Computed values

r²SCAN gives CGe3Hf3Sn (P3m1) (in the unit cell of SnPb3CGe3) a lowest optical phonon at the zone centre (negative if imaginary) of 20.08 cm⁻¹. HSE predicts that CuScTi (P4/nmm) has a volume of 17.5 Å³/atom. HSE predicts that LiN2V (I-42d) has a formation energy of -0.89 eV/atom. r²SCAN predicts that F6PdSr (Fm-3m) (+3% (001) biaxial strain, out-of-plane dimension fixed) has a mean distance to the nearest neighbour of 1.979 Å, a shortest distance from F to its first shell of neighbours of 1.912 Å and a longest distance from F to its first shell of neighbours of 1.926 Å. r2SCAN+D3(BJ)-ATM predicts that InAl3PAs3 (Pmm2) (-2% uniaxial strain along [010]) has an energy relative to the unstrained cell of 3.362 meV/atom and a uniaxial stress, positive in tension of -2.330 GPa. GGA-PBEsol gives ordered CdSe0.4Te0.6 (R3m) a volume of 31.7 Å³/atom. GGA-PBEsol gives Ag2BeBr4 (I-42m) an elastic Debye temperature of 113.9 K. rSCAN gives CN5Nb6 (P-31m) a volume of 10.7 Å³/atom. r²SCAN gives ordered Mg0.25Hg0.75Te (P3m1) a formation energy of -0.40 eV/atom. HSE predicts that Al2Ga3P2Sb3 (R3m) has a calculated band gap of 0.78 eV. SCAN+rVV10 predicts that ordered CdSe0.5Te0.5 (I-42d) has a calculated smallest direct gap of 0.909 eV. OFR2 predicts that GaIn3PSb3 (R3m) (P = 0.5 GPa) has a calculated band gap of 0.00 eV. rev-vdW-DF2 gives B2 VRu (Pm-3m) a volume of 13.3 Å³/atom. Experiment gives it a volume of 13.50 Å³/atom (diffraction). vdW-DF-cx predicts that GeMoP (P4/nmm) has a calculated band gap of 0.00 eV. PET-OMAD-S (machine-learned potential) predicts that ordered InP0.5As0.5 (C2/m) has an elastic Debye temperature of 235.2 K. r²SCAN gives delafossite CuLaO2 (R-3m) (+3% [11-20] uniaxial strain) a lowest optical phonon at the zone centre (negative if imaginary) of 111.2 cm⁻¹.